Calculated properties

CsHBr2 (I4/mcm) by G0W0 with spin-orbit coupling -> calculated band gap 7.19 eV
YRu2Ge2 (I4/mmm) by DFT (r2SCAN) -> average interband ε2 from 800 to 2500 nm 21.1, average C_abs/V of a small sphere in water (λ = 700–1350 nm) 8.2 μm² per μm³, average C_abs/V of a small sphere in water (λ = 400–700 nm) 16.5 μm² per μm³
NdPt4B (P6/mmm) by r2SCAN+rVV10 -> density 15.89 g/cc, signed distance to the hull of all other phases (positive above) 0 meV/atom, density of states at the Fermi level 0.29 per eV per atom
germanium dibromide (Pnnm) by optB86b-vdW -> average volume per atom 29.4 Å3/atom; vs experiment: GeBr2 (P21/c): volume = 30.49 Å³/atom (diffraction)
PtAu4 (I4/m), element: Au by PBEsol, harmonic -> softest optical mode frequency at q = 0 in GGA-PBEsol (negative if unstable) 83 cm^-1, highest zone-centre vibrational frequency in PBEsol neglecting LO–TO splitting 145 cm^-1, lowest cell-doubling zone-boundary phonon frequency from PBEsol (imaginary frequencies given as negative) 44 cm^-1, most negative phonon frequency (PBEsol, 0 if no imaginary modes) 0 cm^-1, ω_max (PBEsol phonons) 164 cm^-1, centroid of the PBEsol phonon density of states 99 cm^-1
AgBeAlO3 (R3m) by DFT (r2SCAN) -> density 5.55 g/cc, signed distance to the hull of all other phases (positive above) 15 meV/atom, cohesive energy 5.56 eV per atom
Ni4Ga3Si (R3) by DFT (r2SCAN) -> average volume per atom 11.9 Å3/atom
HfClF3 (P-1) by DFT (r2SCAN) -> optical dielectric constant 2.64
HfGeSb2Te6 (Cm) by r2SCAN+rVV10 -> average volume per atom 32.2 Å3/atom
BaSr2 (Immm) by DFT (r2SCAN) -> magnetic moment per atom 0.00 μB per atom
AgAu2Br3 (Cmme) by vdW-DF-cx -> magnetic moment per atom 0.00 μB per atom
Tl3VO4 (I-43m) by the Bethe-Salpeter equation (on r2SCAN's bands) -> S1 exciton binding energy (BSE) 0.287 eV, energy separation from S1 to the first bright excitonic state 0.000 meV, total oscillator strength per unit volume of the lowest-energy bright exciton 8.58 per nm³, f_osc (first bright exciton, optimal polarization) 8.6 per nm³, singlet–triplet energy gap ΔEST 208.2 meV